First-principles data

| Formula | Symmetry | System | Method | Remark | Average volume per atom [Å^3/atom] | observed |
|---|---|---|---|---|---|---|
| orthorhombic Rb<sub>2</sub>Ag<sub>2</sub>ZrSe<sub>4</sub> | #21 | external pressure of 1 GPa | PET-OMAD-S (machine-learned potential) | - | 28 | - |
| VMn2Sn | P4/mmm | - | DFT (PBEsol) | doubtful | 14 | - |
| Ti3S4Te2 | P-3m1 | -1.5% biaxial strain in the (0001) plane | rev-vdW-DF2 | - | 21 | - |
| MgSi2O5 | Cmcm | - | MACE-MPA-0 (machine-learned potential) | - | 10 | - |
| tetragonal Sc<sub>2</sub>Rh<sub>4</sub>CdAl | #123 | - | vdW-DF3-opt1 | - | 15 | - |
| cubic CsH (cesium hydride) | #221 | ε<sub>biax</sub> = +2% in the (111) plane | vdW-DF-C09 | - | 27 | unstrained CsH (Fm-3m): volume 32.40 Å³/atom (diffraction) |
| Ti2TaMoNi2 | P4mm | - | PET-OMat-S (machine-learned potential) | - | 15 | - |
| orthorhombic Ge<sub>2</sub>Te<sub>2</sub>Se | #36 | - | DFT (r2SCAN) | - | 27 | - |
| monoclinic Al<sub>2</sub>Ti<sub>2</sub>O<sub>7</sub> | #15 | +2.25% uniaxial strain parallel to [001] | DFT (r2SCAN) | - | 12 | - |
| monoclinic Sr<sub>2</sub>ZrPbO<sub>6</sub> | #14 | - | DFT (r2SCAN) | - | 14 | - |
| orthorhombic Ni<sub>2</sub>Co<sub>3</sub>Ru<sub>5</sub> | #38 | Amm2 atomic arrangement with 60% mixed pairs | MACE-MPA-0 (machine-learned potential) | - | 13 | - |
| tetragonal ordered Mo<sub>0.5</sub>W<sub>0.5</sub>O<sub>3</sub> | #99 | ε<sub>biax</sub> = -1% in the (001) plane | DFT (r2SCAN) | - | 14 | - |
| tetragonal Hf<sub>4</sub>WN<sub>4</sub> | #87 | - | DFT (PBEsol) | - | 12 | - |
| orthorhombic CoPt | #62 | - | DFT (PBEsol) | - | 13 | CoPt (P4/mmm): volume 13.34 Å³/atom (diffraction) |
| tetragonal Zr<sub>8</sub>CuNiGa<sub>2</sub> | #89 | - | DFT (PBEsol) | - | 19 | - |
| orthorhombic SrSn<sub>2</sub>Se<sub>3</sub> | #71 | - | OFR2 | - | 28 | - |
| monoclinic ordered Sn<sub>0.5</sub>Ge<sub>0.5</sub>S<sub>0.5</sub>Se<sub>1.5</sub> | #11 | ε<sub>biax</sub> = +3% in the (100) plane | MACE-MPA-0+D3(BJ) (machine-learned potential) | - | 24 | - |
| monoclinic BaSiP<sub>2</sub>O<sub>8</sub> | #12 | - | SevenNet-0 (machine-learned potential) | - | 13 | - |
| W2N | P42/mnm | - | hybrid DFT (HSE06) | - | 12 | - |
| tetragonal BaSrZrTaO<sub>6</sub> | #129 | - | DFT (r2SCAN) | - | 14 | - |
| monoclinic C<sub>5</sub>H<sub>5</sub>FBrN | #11 | external pressure of 1.5 GPa | PET-OMat-S+D3(BJ) (machine-learned potential) | - | 11 | - |
| orthorhombic Ba<sub>8</sub>Cu<sub>3</sub>Au<sub>3</sub>Zn<sub>2</sub> | #42 | Fmm2 atomic arrangement with 100% mixed pairs | DFT (r2SCAN) | - | 34 | - |
| cubic scandium dodecaboride | - | external pressure of 1.5 GPa | WC | - | 8 | ScB12 (Fm-3m) at ambient pressure: volume 7.80 Å³/atom (diffraction) |
| cubic ordered Ba<sub>0.5</sub>Sr<sub>0.5</sub>TiO<sub>3</sub> | #225 | - | rigid-ion Morse (force field) | - | 12 | - |